formula & space group & case & method & average volume per atom [Å³ per atom] & expt. \\
\hline
C$_{10}$H$_4$F$_3$NO$_2$S & No. 14 & at 6 GPa & HSE06+D3(BJ) & 8.9 & C10H4F3NO2S (P21/c) at ambient pressure: volume = 11.35 Å³/atom (120 K, diffraction) \\